DFT results

r2SCAN run on Mg3AlSbO7 (space group I4mm) finished: net magnetic moment μ = 0.00 Bohr magnetons per atom
r2SCAN run on Ti₂O(PO₄)₂ (space group #12) finished: net magnetic moment μ = 0.00 Bohr magnetons per atom
r²SCAN+rVV10 run on AgSn₄Se₈ (space group #166), (101̄7) face finished: specific surface energy = 0.45 J m-2
r2SCAN run on V₂NH (space group #166) finished: net magnetic moment μ = 0.00 Bohr magnetons per atom
G0W0 with the Wannier-Mott model (from r²SCAN) run on ScInTe3 (space group Cmc21) (remark: with the binding by the Wannier-Mott model) finished: lowest zero-momentum exciton energy EX (G0W0/BSE) = 1.54 eV
r2SCAN run on CuInW₂O₈ (space group #15) finished: cell volume per atom = 11.6 A^3/atom; vs experimental value: volume = 11.68 Å³/atom (diffraction)
r2SCAN run on Ba₂LaTaO₆ (space group #12) finished: net magnetic moment μ = 0.00 Bohr magnetons per atom
r2SCAN run on TiW₂Si₆ (space group #21) finished: bulk modulus K = 206 GPa